r²SCAN gives CdZnSSe (P6_3mc) a calculated band gap Eg of 1.66 eV. In the lab, Cd0.5Zn0.5S0.5Se0.5 (wurtzite, P63mc) shows a band gap of 2.45 eV (film, 300 K, optical transmission).
HSE06+D3(BJ) gives C2H2N6O4 (P2_1/c) (P = 3 GPa) a calculated band gap Eg of 4.76 eV.
HISS predicts that C20H16Br2 (P-1) (-1.5% (001) biaxial strain) has a calculated band gap Eg of 4.52 eV.
MN12-SX gives α-NbO2 ([001]–[110] shear strain: +3.6%) a calculated band gap Eg of 1.69 eV. Measurements on unstrained NbO2 (I41/a) find a band gap of 0.88 eV.
rev-vdW-DF2 predicts that MnCr2O8 (P-3) (spins 120° spiral) has a calculated band gap Eg of 1.05 eV.
HSE06 gives Ga2Al6N6AsP (Cm) ([100] axis strained by +3%, remaining dimensions unchanged) a calculated band gap Eg of 0.21 eV.
r2SCAN+rVV10 gives C3H3BrN2O3 (P2_1/m) a calculated band gap Eg of 3.26 eV.
sX-LDA predicts that CaNaAuGeS4 (C2) (-3% biaxial strain in the (010) plane) has a calculated band gap Eg of 2.34 eV.
HSE06 predicts that Ga6AlInAs7Sb (Cm) (-1% uniaxial strain along [001]) has a calculated band gap Eg of 1.11 eV.
HSE06 predicts that CuC4N6 (P4_2/mnm) has a calculated band gap Eg of 3.64 eV.
MN12-SX predicts that GeSi5C6 (P-4m2) (at the lattice parameters of SnSi5C6) has a calculated band gap Eg of 2.36 eV.
TPSS predicts that a sheet of Ge2Bi2Se5 (biaxially strained in plane by +0.5%) has a calculated band gap Eg of 0.67 eV.
HSE06 predicts that B8AsP3Sb4 (C2) has a calculated band gap Eg of 1.52 eV.
HSE06 gives Cu2GaInO4 (P-3m1) a calculated band gap Eg of 1.85 eV.
LDA predicts that VWMnGe (F-43m) (remark: not the ground state; doubtful) has a calculated band gap Eg of 0.00 eV.
DD-PBE0 gives vacancy-ordered double perovskite Cs2HfBr6 (Fm-3m) (at the lattice parameters of Cs2PoBr6) a calculated band gap Eg of 5.85 eV.